Computed values

Task: estimate the EDIP (force field) result for trigonal SiC (P3m1) (+2.4% biaxial strain in the (10-10) plane, other dimensions held).
Answer: energy relative to the unstrained cell 20.54 meV/atom and mean in-plane stress, positive in tension 12.83 GPa

Task: estimate the PET-OMat-S (machine-learned potential) result for TiSiC2 (P3m1) (+1.5% biaxial strain in the (0001) plane).
Answer: energy relative to the unstrained cell 5.726 meV/atom and mean in-plane stress, positive in tension 4.950 GPa

Q: What does r²SCAN give for SnSi2CGe2 (P3m1) (+1% biaxial strain in the (0001) plane)?
A: The volume is 19.8 Å³ per atom.

Q: What does LAK give for tetragonal RuCoNi (I4mm)?
A: The density of states within about 0.2 eV of the Fermi level is 0.769 states/eV per atom, the mean Fermi velocity is 3.924 10⁵ m/s, the spin polarisation near the Fermi level is -21.67 % and the largest spin moment on one atom is 2.023 μB.

Task: estimate the PW91 result for 2H-ZnS (started as wurtzite) (remark: doubtful: it includes the strain energy of another functional's geometry).
Answer: energy relative to the R3m (form 1) structure 2.07 meV/atom

Q: What does PBE give for 4H-Si (P6₃/mmc)?
A: The volume is 20.4 Å³ per atom.
When Si (Fd-3m) is measured, the volume is 20.02 Å³/atom (diffraction).

Q: What does PBE give for orthorhombic LaPb₂TaO₆ (Pmm2)?
A: The volume is 18.1 Å³ per atom.

Task: estimate the MACE-MPA-0 (machine-learned potential) result for Pb2TiNbO6 (P4/mmm) (-1.5% uniaxial strain along [110]).
Answer: volume 13.2 Å³ per atom

Q: What does HSE06 give for löllingite (FeAs₂) (on the lattice of RuAs2) (remark: doubtful: the step to a band edge, which was taken from another method's bands, may not hold here)?
A: The theoretical band gap is 1.27 eV.
In experiments on unstrained FeAs2 (Pnnm), the band gap is 0.22 eV (298 K).

Task: estimate the revPBE result for orthorhombic AlSbO₄ (C222₁) (at 1.5 GPa) (remark: doubtful: it includes the strain energy of another functional's geometry).
Answer: enthalpy relative to the P3121 structure 16.82 meV/atom

Task: estimate the LDA result for an isolated sheet of GeSb₂Te₄ (remark: doubtful).
Answer: electron affinity 4.50 eV

Task: estimate the r²SCAN result for tetragonal Al₂Pt (P4/mmm).
Answer: density of states within about 0.2 eV of the Fermi level 0.390 states/eV per atom and mean Fermi velocity 8.442 10⁵ m/s

Q: What does PET-MAD-S 1.6 (machine-learned potential) give for monoclinic IrPt₃Si₄ (Pm)?
A: The shear modulus (Hill average) is 78.79 GPa, the Young's modulus (Hill average) is 204.3 GPa, the Poisson's ratio (Hill average) is 0.297, the longitudinal speed of sound in a polycrystal is 4.684 km/s, the transverse speed of sound in a polycrystal is 2.519 km/s and the elastic Debye temperature is 340.5 K.

Task: estimate the PBEsol result for NaLaTi2O6 (I-42m) (at 4 GPa).
Answer: lattice constant a 5.363 Å, lattice constant c 7.754 Å, density 5.266 g/cm³, mean distance to the nearest neighbour 2.040 Å, shortest distance from O to its first shell of neighbours 1.934 Å and longest distance from O to its first shell of neighbours 1.939 Å

Q: What does PBE give for monoclinic PtCu₂Al (C2/m) (-1% uniaxial strain along [100])?
A: The lattice constant a is 9.100 Å, the lattice constant b is 2.799 Å, the lattice constant c is 4.398 Å, the density is 10.70 g/cm³, the mean distance to the nearest neighbour is 2.597 Å and the shortest distance from Al to its first shell of neighbours is 2.607 Å.

Q: What does SevenNet-0 (machine-learned potential) give for rhombohedral Mg₂ZrGeO₆ (R3)?
A: The volume is 11.0 Å³ per atom.